DFT results

Calculations on NaAlAsI (Fmmm, No. 69) (+1% biaxial strain in (010), no Poisson relaxation) with HSE06@PBE yield a computed band gap of 1.76 eV.
With optB88-vdW, we obtain for LiPtAgGa (F-43m, No. 216) a computed band gap of 0.00 eV.
Calculations on Nb2O5 (Pmmn, No. 59) (uniaxial [001] strain of +2%) with HSE06@PBE yield a computed band gap of 4.32 eV. As measured, unstrained Nb2O5 (phase not stated) has a band gap of 3.48 eV.
With DFT-PBE, we obtain for YGaN2 (P3m1, No. 156) (under biaxial strain of -2.4% in the (0001) plane) a computed band gap of 1.08 eV.
With DFT-PBE, we obtain for SnSi3O8 (C2) (+1.5% uniaxial strain along [010]) a computed band gap of 3.60 eV.
Calculations on MoReP2Br2 (P-6m2, No. 187) with DFT (r2SCAN) yield a computed band gap of 0.00 eV.
With DFT-PBEsol, we obtain for HfTi2Mo3N6 (P3m1) (+1.6% biaxial strain in the (0001) plane, other dimensions held) a computed band gap of 0.00 eV.
Calculations on Sn3SSe5 (P3m1, No. 156) with GW (G0W0 from PBE) yield a computed band gap of 0.98 eV. As measured, Sn3SSe5 (alloy, P-3m1) has an optical gap of 1.41 eV (300 K, piezoreflectance).
With hybrid DFT (HSE06), we obtain for ordered Sn0.5Si0.5O2 (P2, No. 3) (in the unit cell of TiSiO4) a computed band gap of 4.62 eV.
With LDA+SOC, we obtain for TiO2 (Fm-3m, No. 225) (in the unit cell of HfO2) a computed band gap of 0.91 eV. In the lab, unstrained TiO2 (phase not stated) shows a band gap of 3.03 eV (0 K, direct).
Calculations on GeHfO4 (Cmmm) with DFT-PBEsol yield a computed band gap of 1.50 eV.
Calculations on K2Sr2Si2O7 (P-3, No. 147) with HSE06@PBE yield a computed band gap of 4.74 eV.
With DFT-PBE, we obtain for ZrNbMoN3 (P2_1/m, No. 11) (uniaxial [001] strain of +2%) a computed band gap of 0.00 eV.
With vdW-DF2, we obtain for NbMoPt6 (P-6m2, No. 187) a computed band gap of 0.00 eV.
Calculations on HfZrO4 (Cmmm) with HSE06@PBE yield a computed band gap of 5.64 eV.
With DFT-PBEsol, we obtain for Hg4S3Te (P3m1) a computed band gap of 0.00 eV.